(101) Ga2Te5 surface (I4/m, tetragonal); r2SCAN+rVV10; surface energy: 0.43 J/m2
Ga4SnSb2Te (I-42m, tetragonal); QSGW; calculated band gap: 0.93 eV
MgTiN2 (R-3m); HSE; least vertical distance from the electrons' band to the next, near its edge, in HSE06, up to 5 eV: 2.73 eV
Sc4ZrN5 (Immm); RPBE; adsorption energy of N by RPBE: 0.98 eV
Rb3AuSn4 (Pmmn); r2SCAN+rVV10; magnetic moment: 0.00 μB/atom
ilmenite-type CaSnO3; the study of doping limits (r2SCAN, against HSE06's band edges); n-type doping limit below the conduction-band bottom: 0.14 eV; p-type doping limit above the valence-band top: 1.72 eV; lower doping limit: 0.14 eV
(112) Cd2SiS4 surface (I-4, tetragonal); r²SCAN; surface energy: 0.54 J/m2
(130) TlY6S4 surface (Cmcm, orthorhombic); r²SCAN (remark: on (130), next to Y); barrier to splitting adsorbed H2 in r2SCAN: 0.07 eV; energy of H2's fragments side by side in r2SCAN: -1.30 eV; transition-state energy for splitting H2 in r2SCAN: -0.15 eV
M-type GdTaO4; HSE; calculated least direct gap: 5.91 eV; density: 8.81 g/cm³; energy above competing phases: 7 meV/atom
CaNi4C (Cmcm, orthorhombic); r²SCAN; volume: 15.2 Å³/atom
Ca12RhV7O32 (P1); r²SCAN; volume: 12.7 Å³/atom
(105) NbNi4 surface (Imma, orthorhombic), spin-paired calculation; r²SCAN; surface energy: 2.31 J/m2
La2MgGeO6 (R-3); r²SCAN; electronic permittivity: 4.38; lowest optical vibration at Γ: 49 cm⁻¹; highest vibration at Γ, with the longitudinal shift: 722 cm⁻¹
In2SnS (I-42d, tetragonal), hydrogen interstitial (H(i)); a hydrogen-like model (on r2SCAN+rVV10's band mass) (remark: a hydrogen-like estimate); defect's donor level by HSE06, below the conduction-band bottom: 0.00 eV; defect's deepest level by HSE06, from the nearer band edge: 0.00 eV
CdSb2O6 (P-31m, trigonal); r²SCAN; magnetic moment: 0.00 μB/atom
In2AlN3 (Cmc21, orthorhombic); r²SCAN; volume: 13.7 Å³/atom
Nb5Si3 (I4/mcm, tetragonal), dilute solid solution of manganese; r²SCAN; heat of solution of Mn: -0.30 eV; heat of solution of Mn at saturation: 0.20 eV; change of volume by one atom of Mn: -4.8 Å³
MgTa2O4 (Pnnm); r²SCAN; bulk modulus: 187 GPa
HgCdO2 (C2/m), (11-1) surface; r2SCAN+rVV10; semilocal electron affinity: 4.28 eV; semilocal ionisation energy: 5.39 eV
RbNa3Hg (P21/m, monoclinic); r2SCAN+rVV10; bulk modulus: 8 GPa
(101) TmRuSi surface (Pnma, orthorhombic); PET-MAD; adsorption energy of whole H2O by a learned potential, which relaxed the structures: -0.98 eV
Cu2In2Te3S (C2, monoclinic); r2SCAN+rVV10; formation energy: -0.39 eV/atom
BaSm2CoO5 (Immm); r2SCAN+U (remark: 4f moments left out); magnetic moment: 0.00 μB/atom
NiV2S4 (P-3m1, trigonal); r2SCAN+U+rVV10; density: 4.20 g/cm³; states at Fermi level: 0.15 per eV per atom
chalcopyrite-type LiPN2; HSE; bulk modulus in HSE06: 148 GPa; shear modulus in HSE06: 109 GPa; Young's modulus in HSE06: 262 GPa
sulvanite-type Cu3TaTe4; the study of doping limits (r2SCAN, against HSE06's band edges); n-type doping limit below the conduction-band bottom: 0.29 eV; p-type doping limit above the valence-band top: -0.40 eV; higher doping limit: 0.29 eV
LiInTeSe (Cc); r2SCAN+rVV10; density: 4.68 g/cm³; energy above competing phases: 7 meV/atom; cohesive energy: 3.25 eV/atom
Ti3Cd3O (Fd-3m, cubic); r²SCAN; volume: 16.2 Å³/atom
SiO2 (I-42d, tetragonal); r²SCAN; volume: 14.9 Å³/atom [lab value: SiO2 (P3221): volume = 12.55 Å³/atom (diffraction)]
MAX-phase Ta2GaC; r²SCAN; adsorption energy of O by r2SCAN: -2.717 eV
Co4Ni5 (I4/mmm), (301) surface; r²SCAN; work function: 4.98 eV
MgAl2Se2S2 (R-3m, rhombohedral); r²SCAN; shear modulus: 17 GPa; Young's modulus: 41 GPa